Crystal	Symmetry	Method	Theoretical band gap [eV]	experiment
AlCa2O6V	C2/m	HSE06 hybrid DFT	2.8	-
diaspore-type GaHO2	-	r2SCAN+rVV10	4.4	GaHO2 (Pnma): band gap 4.9 eV (nanostructure, UV-vis absorption)